| compound | space group | system | functional | remark | result | expt. |
|---|---|---|---|---|---|---|
| WC-type tantalum nitride | - | - | PET-OMat-S (machine-learned potential) | - | cell volume per atom 11.0 Å3/atom | volume 10.78 Å³/atom (diffraction) |
| ferroelectric LiNbO3 | R3c | started as R3c | WC | doubtful: it includes the strain energy of another functional's geometry | relative energy E_rel (reference: R-3 structure) -21.58 meV/atom | - |
| GaB3N2P2 | #8 | biaxially strained by -1% in the (001) plane | PBE+D3(BJ) | - | cell volume per atom 10.8 Å3/atom | - |
| CdZn4Se5 | R3m | -1.5% biaxial strain in the (0001) plane | r2SCAN+rVV10 | - | calculated direct gap Eg,dir 1.366 eV | Cd0.2Zn0.8Se (alloy, zincblende, F-43m): band gap 2.37 eV (film, 300 K, spectroscopic ellipsometry) |
| Li3AgCl4 | R-3m | - | DFT-PBEsol | - | hole effective mass (harmonic mean over directions) 1.832 mₑ | - |
| Y2TaAsO8 | #8 | biaxially strained by -1% in the (100) plane | PET-OMAD-S (machine-learned potential) | - | cell volume per atom 12.0 Å3/atom | - |
| Al5In3P2As2Sb4 | #8 | +1.6% (010) biaxial strain, out-of-plane dimension fixed | PET-OMAD-S (machine-learned potential) | - | strain-induced change in total energy 5.524 meV/atom; average in-plane normal stress (+ tensile, − compressive) 2.008 GPa | - |
| MgCd4Se2Te3 | #119 | ε = +1.5% along [110], all other strain components zero | PET-OMAD-S (machine-learned potential) | - | strain-induced change in total energy 1.241 meV/atom; uniaxial stress σ (positive in tension) 0.834 GPa | - |
| ideal β-cristobalite germania | - | - | WC | - | cell volume per atom 21.5 Å3/atom | GeO2 (P42/mnm): volume 9.22 Å³/atom (diffraction) |
| SiGe | #166 | +2% [11-20] uniaxial strain | Tersoff (force field) | - | cell volume per atom 21.5 Å3/atom | - |
| ZnCdTe2 | #122 | - | GLLB-SC | - | calculated bandgap 1.70 eV | - |
| Y2ScInN4 | I-4m2 | +3% biaxial strain in the (001) plane | DFT-HSE06 | - | calculated bandgap 1.75 eV | - |
| silver aluminum telluride (AgAlTe2) | #160 | - | rev-vdW-DF2 | - | cell volume per atom 25.2 Å3/atom | AgAlTe2 (I-42d): volume 29.31 Å³/atom (diffraction) |
| LuTl3 | #221 | - | PBE+D3(BJ) | - | average Fermi velocity 6.875 10⁵ m/s | - |
| titanium aluminum carbide 312 MAX phase | - | - | MACE-MPA-0 (machine-learned potential) | - | cell volume per atom 12.7 Å3/atom | - |
| NbW2Ge6 | C222 | - | DFT-r2SCAN | - | near-Fermi-level density of states (DOS, window half-width ≈ 0.2 eV) 0.311 states/eV per atom | - |